Computed values

At the HSE06@PBE level, the (10-10) surface of BaSr2O3 [P-3m1] (12.8 Å film) shows an electron affinity of 1.90 eV.
At the DFT-PBEsol level, the (10-10) surface of PdNi [R-3m] (6.1 Å film) shows a density of states within about 0.2 eV of the Fermi level of 1.606 states/eV per atom, a spin polarisation near the Fermi level of -76.24 % and a largest spin moment on one atom of 0.928 μB.
At the DFT-PBEsol level, tetragonal TiSrBaO4 [No. 107] (remark: doubtful) shows a mean electron mass of 0.62 electron masses.
According to DFT-PBE, neutral interstitial silicon in trigonal Ta3Ti3C4Si2 [No. 156] (48-atom simulation cell) has a density of states within about 0.4 eV of the Fermi level of 0.395 states/eV per atom.
According to PBEsol0, trigonal GeSi3C4 [No. 156] has a calculated widest gap near the Fermi level of 3.559 eV and a calculated gap between filled and empty levels of 3.559 eV.
According to DFT-r2SCAN, the (010) orthorhombic VTiO4 surface [No. 65] (9.7 Å slab) has a net moment of 0.17 μB per atom.
According to PBE+D3(BJ), Mg3CdO4 [P-43m] has a mean electron mass of 0.29 electron masses.
Experiment gives bulk GaAs0.6P0.4 (alloy, F-43m) a band gap of 1.91 eV (300 K). According to HSE06@PBE, the (010) monoclinic Ga5P2As3 surface [No. 8] (7.9 Å slab) (remark: doubtful: the k-points may have missed a band edge, or a crossing of bands) has a calculated smallest direct gap of 1.952 eV.
At the MACE-MPA-0 (machine-learned potential) level, a phosphorus-for-germanium substitution in cubic PbGe [No. 216] (1/16 substitution) shows a substitution energy of -0.24 eV.
At the DFT-PBE level, the (110) orthorhombic Cu2Pt surface [No. 71] (10.9 Å slab) shows a work function of 5.12 eV.
According to DFT (LDA), Sn substituting for Sc in Sc2AlN3 [Immm] (1 in 10) (remark: doubtful: it includes the strain energy of another functional's geometry) has a substitution energy of 5.47 eV.
At the DFT-PBEsol level, the (10-10) trigonal Al6SbAs5 surface [No. 157] (6.1 Å slab) shows a mean distance to the nearest neighbour of 2.450 Å, a distance between the film's outermost nuclei of 4.509 Å and a shortest distance between two atoms of 2.404 Å.